DFT results

When Ga4Mn (Im-3m) is calculated with LAK, the longitudinal elastic wave velocity is 4.90 km s⁻¹, the transverse speed of sound is 3.07 km s⁻¹ and the Debye temperature TD is 379 K. Measurements on Ga4Mn (Im-3m) find a Debye temperature of 389 K (cubic PtHg4 type, calorimetric, relaxation calorimetry).
When GaBr3 (P2_1/c) is calculated with MS2, the V/N is 36.7 Å^3/atom. As measured, it has a volume of 32.76 Å³/atom (diffraction).
When YbP (Fm-3m) is calculated with vdW-DF-cx, the aggregate shear modulus is 43.0 GPa, the effective isotropic Young modulus Y is 108 GPa, the ν_iso is 0.250, the elastic stiffness constant C11 is 189 GPa, the elastic stiffness constant C12 is 13.1 GPa and the elastic stiffness constant C13 is 13.1 GPa. As measured, YbP (Fm-3m) has a C11 of 270.3 GPa (NaCl structure, single crystal, Brillouin scattering) and a C12 of 150.4 GPa (NaCl structure, single crystal, Brillouin scattering).
We ran DD-r²SCANH with spin-orbit coupling on ZnYCsSe3 (Cmcm) (on the r2SCAN+rVV10 structure) and found that its calculated smallest direct gap is 3.70 eV. In experiments on it, the band gap is 2.41 eV ((010) face, optical).
When monoclinic CrS is calculated with revTPSS (remark: in its own antiferromagnetic order), the magnetic moment per atom is 0.00 μB/atom.
We ran r²SCANh on monoclinic W2YbKO8 and found that its V/N is 12.8 Å^3/atom.
We ran LDA on tiemannite (HgSe) and found that its formation energy is -0.18 eV/atom. When it is measured, the formation enthalpy is -59 kJ/mol, or -0.306 eV/atom (cubic).
When WB4 (P6_3/mmc) is calculated with revTPSS, the V/N is 8.2 Å^3/atom.
We ran r²SCAN+D4 on Sr2CaWO6 (P21/c) and found that its formation energy is -3.09 eV/atom.
When ceria (CeO2) (Fm-3m) is calculated with LAK, the K0 is 179 GPa. Measurements on it find a bulk modulus of 230 GPa (cerianite, powder, isothermal, K' assumed 4, diamond anvil cell XRD).
We ran r2SCAN on dimorphite (As4S3) and found that its calculated smallest direct gap is 2.36 eV.
We ran HSEsol on Nb2MgBa3O9 (P-3m1) and found that its electronic contribution to the dielectric constant is 4.30.